{"compound": "Na4CoGa3O8", "space_group": "R-3m", "method": "r²SCAN+rVV10", "shear modulus [GPa]": 105, "Young's modulus [GPa]": 259}
{"compound": "PdMgO3", "space_group": "R3c, no. 161", "method": "r²SCAN+rVV10", "formation energy [eV/atom]": -1.55}
{"compound": "Sm3Ni6Sb5", "space_group": "Pmmn", "method": "r²SCAN+rVV10", "highest plasma frequency [eV]": 3.68, "ratio of the highest to the middle plasma frequency": 1.5}
{"compound": "delta-GeS2", "system": "(301) surface", "method": "r²SCAN+rVV10", "remark": "may be polar", "surface energy [J/m2]": 0.63}
{"compound": "VSnMgO3F3", "space_group": "P21, no. 4", "system": "temperature: 300", "method": "HSE06 hybrid DFT", "remark": "without scattering by spins", "lattice thermal conductivity in its best direction at 300 K by the Boltzmann equation in HSE06 [W/(m K)]": 17.01, "mean lattice thermal conductivity with one isotope of each element at 300 K by the Boltzmann equation in HSE06 [W/(m K)]": 9.89, "lattice thermal conductivity along a at 300 K by the Boltzmann equation in HSE06 [W/(m K)]": 4.59, "lattice thermal conductivity along b at 300 K by the Boltzmann equation in HSE06 [W/(m K)]": 7.75, "lattice thermal conductivity along c at 300 K by the Boltzmann equation in HSE06 [W/(m K)]": 17.01}
{"compound": "Ge4MoO11", "space_group": "P-1, no. 2", "method": "GGA-PBEsol", "formation energy [eV/atom]": -1.76}
{"compound": "ZnN2O6", "space_group": "R-3, no. 148", "method": "r²SCAN+rVV10", "magnetic moment [μB/atom]": 0.00}
{"compound": "ordered ZnSn0.5Si0.5P2", "space_group": "I-4, no. 82", "method": "HSE06+D3", "volume [Å³/atom]": 20.1}
{"compound": "NaVO3", "space_group": "R3c", "method": "DD-RSH-CAM", "calculated band gap [eV]": 4.45, "experimental value": "NaVO3 (C2/c): band gap = 3.1 eV (powder, 295 K, diffuse reflectance)"}
{"compound": "Ga4CdON4", "space_group": "R3m, no. 160", "system": "temperature: 300", "method": "Boltzmann equation in r²SCAN", "mean lattice thermal conductivity in r2SCAN at 300 K [W/(m K)]": 50.7, "lattice thermal conductivity in its worst direction at 300 K by the Boltzmann equation in r2SCAN [W/(m K)]": 17.67, "ratio of the best direction's lattice thermal conductivity to the worst's at 300 K by the Boltzmann equation in r2SCAN": 3.80, "mean width of the phonons, as a share of their frequency, at 300 K by the Boltzmann equation in r2SCAN [%]": 0.36, "share of the lattice thermal conductivity that is tunnelling between modes at 300 K by the Boltzmann equation in r2SCAN [%]": 0.18}
{"compound": "SrPbHf2O6", "space_group": "Pmn21", "method": "DD-RSH-CAM with spin-orbit coupling", "calculated band gap [eV]": 4.91}
{"compound": "ZnIn2S4", "space_group": "R3m", "method": "r²SCAN+rVV10", "bulk modulus [GPa]": 52}
{"compound": "Ti2GeO6", "space_group": "P42/mnm", "method": "r2SCAN meta-GGA", "volume [Å³/atom]": 10.1}
{"compound": "MgB12C2", "space_group": "C2/c, no. 15", "system": "temperature: 300", "method": "Boltzmann equation in PET-MAD, on a structure that the potential relaxed and DFT didn't", "share of the lattice thermal conductivity that is tunnelling between modes at 300 K by the Boltzmann equation in a learned potential [%]": 2.05, "share of the heat-carrying phonons' scattering that is by four-phonon collisions at 300 K by the Boltzmann equation in a learned potential [%]": 2.0, "free path beyond which half of the heat is carried at 300 K by the Boltzmann equation in a learned potential [nm]": 128.1, "lattice thermal conductivity along a at 300 K by the Boltzmann equation in a learned potential [W/(m K)]": 41.65, "lattice thermal conductivity along b at 300 K by the Boltzmann equation in a learned potential [W/(m K)]": 33.75, "lattice thermal conductivity along c at 300 K by the Boltzmann equation in a learned potential [W/(m K)]": 40.35}
{"compound": "Cs8Sb", "space_group": "I4/m, no. 87", "system": "(410) surface", "method": "r2SCAN meta-GGA", "remark": "perhaps lowered by a distortion", "surface energy [J/m2]": 0.05}
{"compound": "Cs2AgGaBr4Cl2", "space_group": "I4/mmm", "system": "(111) surface", "method": "r²SCAN+rVV10", "surface energy [J/m2]": 0.25}
{"compound": "GaRb6P2", "space_group": "Ibam, no. 72", "method": "r2SCAN meta-GGA", "bulk modulus [GPa]": 6}
{"compound": "ordered In0.5Al0.5Sb", "space_group": "Pna21, no. 33", "method": "r²SCAN+rVV10", "bulk modulus [GPa]": 51}
{"compound": "Tl3Sc3Te2Se4", "space_group": "C2/m", "system": "temperature: 900, bands: hse06, carriers: electrons, doping: 19", "method": "strained cells' levels (r²SCAN, without spin-orbit coupling)", "electrons' deformation potential [eV]": 1.8}
{"compound": "FeSi-type OsSi", "space_group": "P213, no. 198", "system": "temperature: 300, mass of: Os, mass: 101.0", "method": "Boltzmann equation in r²SCAN, with Os's mass set to 101", "mean lattice thermal conductivity at 300 K by the Boltzmann equation in r2SCAN, with one element's mass changed [W/(m K)]": 18.81, "lattice thermal conductivity in its best direction at 300 K by the Boltzmann equation in r2SCAN, with one element's mass changed [W/(m K)]": 18.81, "lattice thermal conductivity in its worst direction at 300 K by the Boltzmann equation in r2SCAN, with one element's mass changed [W/(m K)]": 18.81, "ratio of the best direction's lattice thermal conductivity to the worst's at 300 K by the Boltzmann equation in r2SCAN, with one element's mass changed": 1.00, "mean lattice thermal conductivity with one isotope of each element at 300 K by the Boltzmann equation in r2SCAN, with one element's mass changed [W/(m K)]": 19.04, "mean width of the phonons, as a share of their frequency, at 300 K by the Boltzmann equation in r2SCAN, with one element's mass changed [%]": 0.50}
{"compound": "Ge5Te3SeS", "space_group": "R3m", "method": "HSE06 hybrid DFT", "calculated least direct gap [eV]": 0.93}
{"compound": "GaAl3As4", "space_group": "P3m1", "method": "r2SCAN meta-GGA", "shear modulus [GPa]": 44, "Young's modulus [GPa]": 111}
{"compound": "TiCr2O5", "space_group": "C2/c, no. 15", "method": "r2SCAN meta-GGA", "bulk modulus [GPa]": 205}
{"compound": "Zn2CdAs2", "space_group": "I41/acd, no. 142", "system": "(103) surface", "method": "r2SCAN meta-GGA", "surface energy [J/m2]": 0.52}